[PBE] BaMnSb2 (space group I4/mmm): magnetic moment per atom = 0.00 Bohr magnetons per atom
[r2SCAN] CsTi2Cl7 (space group P21/m, No. 11): magnetic moment per atom = 0.00 Bohr magnetons per atom
[r2SCAN] CaHfS2 (space group P63/mmc, No. 194): magnetic moment per atom = 0.00 Bohr magnetons per atom
[r2SCAN] LuHfTaO6 (space group C2/c, No. 15): magnetic moment per atom = 0.00 Bohr magnetons per atom
[r2SCAN] La2Zn17 (space group R-3m, No. 166): magnetic moment per atom = 0.00 Bohr magnetons per atom
[r2SCAN] Ce2NiGe6 (space group C2/m, No. 12): magnetic moment per atom = 0.00 Bohr magnetons per atom
[r2SCAN] Li3Bi2O2F5 (space group Cmc21, No. 36): magnetic moment per atom = 0.00 Bohr magnetons per atom
[r2SCAN] ScZr3 (space group P63/mmc, No. 194): magnetic moment per atom = 0.00 Bohr magnetons per atom
[r2SCAN] full-Heusler Co2HfGa: magnetic moment per atom = 0.00 Bohr magnetons per atom [observed: saturation moment per atom 0.15 μB]
[PBE] Zr2WB3 (space group Cmcm, No. 63): magnetic moment per atom = 0.00 Bohr magnetons per atom
[PBE] V2CrSi (space group P42/mmc): magnetic moment per atom = 0.00 Bohr magnetons per atom
[r2SCAN] Sc3AsS3 (space group Pc, No. 7): magnetic moment per atom = 0.00 Bohr magnetons per atom
[r2SCAN] Fe2CoPt (space group P4/mmm, No. 123): magnetic moment per atom = 2.12 Bohr magnetons per atom
[PBEsol] ZrAgZn (space group P63/mmc, No. 194): magnetic moment per atom = 0.00 Bohr magnetons per atom
[r2SCAN] CaPt2Al (space group P63/mmc, No. 194): magnetic moment per atom = 0.00 Bohr magnetons per atom
[r2SCAN+rVV10] Cu2NiSnSe4 (space group C2, No. 5): magnetic moment per atom = 0.00 Bohr magnetons per atom